Simulation summary

AlGaIn2O6 [No. 146] / MACE-MPA-0 (machine-learned potential) / mean atomic volume 11.2 A^3/atom
BePbS2 [No. 156] / rev-vdW-DF2 / me* 0.48 mₑ
B2 CsCl / HSE06@PBE / computed minimum direct band gap 6.274 eV; vs observed: band gap 8.3 eV
CdMgSSe [No. 156], +2.4% biaxial (10-10) strain at constant perpendicular cell length / HSE06@PBE / computed minimum direct band gap 1.973 eV
AlInSc3N5 [No. 160] / PET-OMat-S (machine-learned potential) / formation energy -1.31 eV per atom
Cu2GaAlO4 [P2/m] / DFT (LDA) / computed bandgap 1.46 eV; vs observed: CuAl0.5Ga0.5O2 (alloy, R-3m): band gap 2.84 eV (optical absorption)
NiPd2Si6 [No. 139], in the Co2NiSi6 lattice / PET-OMat-S (machine-learned potential) (remark: without LO-TO splitting) / ω_max(Γ) 487 cm-1
TiTaN2 [No. 123] / DFT (LDA) / formation energy -1.76 eV per atom